Task: estimate the DFT (LDA) result for RuFrCl6 [R-3, No. 148] (remark: not the ground state).
Answer: magnetic moment 0.4 Bohr magnetons per atom

Task: estimate the DFT-HSE06 result for Ba2RuInO6 [Fm-3m] (+1.5% biaxial strain in the (111) plane, other dimensions held) (remark: not the ground state).
Answer: magnetic moment 0.3 Bohr magnetons per atom

Task: estimate the optB86b-vdW result for ReWSe3Te [P3m1, No. 156].
Answer: magnetic moment 0.0 Bohr magnetons per atom

Q: What does DFT-r2SCAN give for In2MnZnF6 [Fm-3m]?
A: The magnetic moment is 0.5 Bohr magnetons per atom.

Task: estimate the r²SCAN+rVV10 result for FePt2Ni [P4/mmm].
Answer: magnetic moment 1.3 Bohr magnetons per atom

Task: estimate the DFT-PBEsol result for FeNb2Ta2 [I4/mmm, No. 139] (remark: doubtful: it relaxed to a cell whose proportions differ from the given one's by over 8%).
Answer: magnetic moment 0.1 Bohr magnetons per atom

Task: estimate the DFT-HSE06 result for FeLiCl4 [I-4, No. 82] (remark: doubtful: it relaxed to a cell whose proportions differ from the given one's by over 8%).
Answer: magnetic moment 0.8 Bohr magnetons per atom

Q: What does AM05 give for NiAu2Sr2O2Se2 [I4/mmm, No. 139] (using the Sr2Ag2NiO2Se2 cell parameters)?
A: The magnetic moment is 0.0 Bohr magnetons per atom.

Task: estimate the rMS-RPBEl result for Hf4CoAg [P4/mmm].
Answer: magnetic moment 0.2 Bohr magnetons per atom

Task: estimate the DFT-PBEsol result for Fe2Gd [Fd-3m, No. 227] (remark: not the ground state).
Answer: magnetic moment 3.4 Bohr magnetons per atom
When Fe2Gd (Fd-3m) is measured, the saturation moment per atom is 1.18 μB (C15 Laves phase).

Task: estimate the optB88-vdW result for D03 Fe3Ge (uniaxial strain ε = +1.2% along [111]).
Answer: magnetic moment 1.3 Bohr magnetons per atom
As measured, unstrained Fe3Ge (Fm-3m) has a saturation moment per atom of 1.323 μB (saturation magnetisation).

Task: estimate the DFT-r2SCAN result for VWSe2Te2 [P3m1].
Answer: magnetic moment 0.2 Bohr magnetons per atom

Task: estimate the DFT (LDA) result for MoNa2Br6 [R-3, No. 148] (uniaxial strain ε = -3% along [11-20]).
Answer: magnetic moment 0.2 Bohr magnetons per atom

Q: What does WC give for GaPV2O8 [C2/m] (on the lattice of AlGaV2O8)?
A: The magnetic moment is 0.2 Bohr magnetons per atom.

Task: estimate the DFT-PBEsol result for Fe2Pt5Ni [I4/mmm, No. 139] (-3.6% biaxial strain in (001), no Poisson relaxation).
Answer: magnetic moment 1.1 Bohr magnetons per atom

Task: estimate the DFT-HSE06 result for TbNaO2 [I41/amd, No. 141].
Answer: magnetic moment 1.5 Bohr magnetons per atom

Q: What does HSE03 give for SnCoMn2 [F-43m, No. 216] (uniaxial strain ε = -1.2% along [111])?
A: The magnetic moment is 2.3 Bohr magnetons per atom.
When unstrained SnCoMn2 (F-43m) is measured, the saturation moment per atom is 0.745 μB (polycrystal, 5 K, SQUID).

Task: estimate the HSEsol result for perovskite NiLaO3 [R-3c, No. 167].
Answer: magnetic moment 0.2 Bohr magnetons per atom

Task: estimate the TASK result for Mn2PbI6 [C2/m, No. 12].
Answer: magnetic moment 1.1 Bohr magnetons per atom

Task: estimate the TASK result for In2MnS2Se2 [P1, No. 1].
Answer: magnetic moment 0.7 Bohr magnetons per atom

Q: What does rev-vdW-DF2 give for Ba2OsBiO6 [R-3] (+1.5% uniaxial strain along [1-100]) (remark: not the ground state)?
A: The magnetic moment is 0.3 Bohr magnetons per atom.

Q: What does r²SCAN+SOC give for Mn2CaSi2N [I4/mmm, No. 139] (remark: not the ground state)?
A: The magnetic moment is 0.8 Bohr magnetons per atom.

Task: estimate the PBEsol+U result for Al4NbEr [F-43m, No. 216].
Answer: magnetic moment 0.5 Bohr magnetons per atom

Q: What does DFT-HSE06 give for PdFe4Zr [F-43m, No. 216]?
A: The magnetic moment is 1.7 Bohr magnetons per atom.